First-principles data

Formula, Space group, System, observed, Method, Remark, Calculated minimum direct band gap [eV]
zircon lutetium orthovanadate, -, geometry optimized with r2SCAN, band gap = 3.76 eV (optical absorption), DD-RSH-CAM with spin-orbit coupling, -, 5.99
CsSbS2, P21/c, -, -, r²SCAN+rVV10, -, 2.33
Cs2AgBiBr6, Fm-3m, on the r2SCAN+rVV10 structure, "Cs2AgBiBr6 (Fm-3m): smallest direct gap = 2.5 eV (film, optical absorption)", G0W0 from HSE06, -, 4.07
TbVO4, I41/amd, -, -, B3LYP, 4f levels left out, 4.79
Pb2MnO4, P-42_1c, -, -, SCAN, -, 2.08
Hg3AsS4Br, P6_3mc, geometry optimized with r2SCAN, -, DD-RSH-CAM with spin-orbit coupling, -, 2.98
TlHgCl3, Pnma, -, "band gap = 2.74 eV (single crystal, 292 K, optical absorption edge)", r2SCAN meta-GGA, -, 3.06
Ba2YGaTe5, Cmc21, on the r2SCAN+rVV10 structure, "band gap = 1.08 eV (powder, diffuse reflectance)", r²SCANh, -, 1.17
RbAuI3, C2/m, -, -, B3LYP, it relaxed far from the starting structure, 1.96
rock-salt sodium bromide, -, -, "band gap = 7.5 eV (rock-salt, approximate)", r²SCAN+D4, -, 5.02
CsCl-type cesium bromide, -, geometry: r2SCAN-rVV10, "band gap = 7.3 eV (CsCl type, mostly low-temperature values)", evGW0, -, 7.68
Nd4InSbS9, P43212, on the r2SCAN structure, -, an optimally tuned hybrid, 4f levels left out, 3.45
CsGdCdSe3, Cmcm, -, "band gap = 2.6 eV (single crystal, (010) face)", optB86b-vdW, -, 1.39
brannerite-type magnesium metavanadate, -, -, -, r²SCAN+D4, -, 2.97
cubic BAs, F-43m, on the r2SCAN structure, "smallest direct gap = 4.12 eV (298 K, ellipsometry)", TASK, -, 3.46
zircon-type europium orthovanadate, -, geometry optimized with r2SCAN, -, HISS, -, 4.94